{"compound": "orthorhombic Fe3NiB2", "space_group": "Fmm2", "method": "DFT-LDA", "density of states N(E) averaged over approximately EF ± 0.2 eV [states/eV per atom]": 1.027, "degree of spin polarisation around EF [%]": -28.87, "maximum local spin moment [μ_B]": 1.559}
{"compound": "trigonal NbMoSSe3", "space_group": "P3m1", "method": "GFN1-xTB (tight binding)", "remark": "without LO-TO splitting", "ω_max(Γ) [cm^-1]": 350}
{"compound": "Zr2Co2In", "space_group": "P4/mbm", "measured": "a = 7.205, c = 3.316 Å (powder, X-ray diffraction)", "method": "GGA-PBEsol", "a-axis length [angstrom]": 7.094, "lattice constant c [angstrom]": 3.261, "mass density [g cm⁻³]": 8.400, "⟨dNN⟩ [angstrom]": 2.630, "minimum first-shell coordination distance d_min of Zr [angstrom]": 2.626, "first-shell Zr bond distance (max.) [angstrom]": 2.667}
{"compound": "monoclinic Hf3Si3N8", "space_group": "C2", "method": "MACE-MPA-0 (machine-learned potential)", "cell volume per atom [Å³ per atom]": 11.8}
{"compound": "orthorhombic ordered K0.5Li0.5MnO2", "space_group": "Pmm2", "method": "GGA-PBEsol", "computed band gap [eV]": 0.43}
{"compound": "monoclinic WTaCN", "space_group": "Pm", "system": "+3% equibiaxial strain in (001)", "method": "SevenNet-0 (machine-learned potential)", "cell volume per atom [Å³ per atom]": 11.4}
{"compound": "Au", "measured": "shear modulus = 27 GPa, Young's modulus = 78 GPa (fcc), C11 = 186 GPa (fcc, single crystal, 298 K), C12 = 161 GPa (single crystal, 298 K)", "method": "GGA-PBEsol", "density of states N(E) averaged over approximately EF ± 0.2 eV [states/eV per atom]": 0.285, "average Fermi velocity [10⁵ m/s]": 13.39, "G_VRH [GPa]": 25.74, "E_VRH [GPa]": 73.58, "elastic stiffness c11 [GPa]": 192.9, "elastic stiffness c12 [GPa]": 164.3}
{"compound": "monoclinic CoAg", "space_group": "P2/m", "system": "using the CoCu cell parameters", "method": "GGA-PBEsol", "⟨dNN⟩ [angstrom]": 2.435, "average distance from the Ag site to its 12 nearest neighbors [angstrom]": 2.496}
{"compound": "rhombohedral WNbCrN3", "space_group": "R32", "method": "SevenNet-l3i5 (machine-learned potential)", "elastic stiffness c44 [GPa]": 54.18, "νH": 0.351, "longitudinal sound velocity vl (polycrystalline) [km/s]": 6.077, "transverse wave speed cT in a polycrystalline solid [km/s]": 2.911, "Debye temperature ΘD from the average sound velocity [K]": 452.2}
{"compound": "tetragonal RuNiAl2", "space_group": "P4/mmm", "method": "r²SCAN", "remark": "doubtful: it includes the strain energy of another functional's geometry", "ΔEf [eV atom⁻¹]": -0.75}
{"compound": "orthorhombic LaCrO3", "space_group": "Pnma", "system": "collinear AFM, moments changing sign from one (010) plane to the next", "measured": "LaCrO3 (perovskite, Pnma): density = 6.74 g/cm³", "method": "GGA-PBE", "mass density [g cm⁻³]": 6.618, "⟨dNN⟩ [angstrom]": 2.083}
{"compound": "trigonal Sr2SbNbTe6", "space_group": "P-3m1", "method": "GGA-PBEsol", "ΔEf [eV atom⁻¹]": -0.55}